Simulation summary

Compound & Symmetry & System & Method & Remark & Result & expt. \\
\hline
CaCuP & P63/mmc & +1.5% biaxial strain in the (0001) plane & GGA-PBEsol & - & volume per atom 18.2 Å³/atom & - \\
2H-tungsten disulfide & P6_3/mmc, No. 194 & - & vdW-DF-cx & - & bulk modulus 63 GPa & bulk modulus = 61 GPa \\
GaBP2 & R3m, No. 160 & - & vdW-DF-C09 & - & bulk modulus 109 GPa & - \\
antifluorite magnesium stannide & - & - & AM05 & - & aggregate compressional wave velocity V_P 4.839 km/s; aggregate shear-wave velocity V_S 2.878 km/s; Debye temperature Θ_D from the average sound velocity 320.7 K & Debye temperature = 340 K (from elastic constants, from measured elastic constants) \\
ordered Ba0.5Sr0.5HfO3 & P4/mmm, No. 123 & biaxially strained by +2% in the (100) plane, cell otherwise fixed & GGA-PBEsol & doubtful & harmonic average of the effective mass of holes over crystal directions 1.224 m₀ & - \\
CsGaRe2O6 & P4/mmm, No. 123 & under +1.12% shear between [100] and [001] & MACE-MPA-0 (machine-learned potential) & - & E_strained − E_unstrained 0.252 meV/atom; shearing stress 0.524 GPa & - \\
cadmium germanium arsenide (CdGeAs2) & I-42d, No. 122 & in the CdSiAs2 lattice & GGA-PBEsol & - & average nearest-neighbor distance 2.452 Å; ⟨d⟩ from the Ge site to its 4 NNs 2.408 Å & - \\
NbZr2TiSi8 & Amm2, No. 38 & - & WC & doubtful: it includes the strain energy of another functional's geometry & enthalpy of formation -0.63 eV per atom & - \\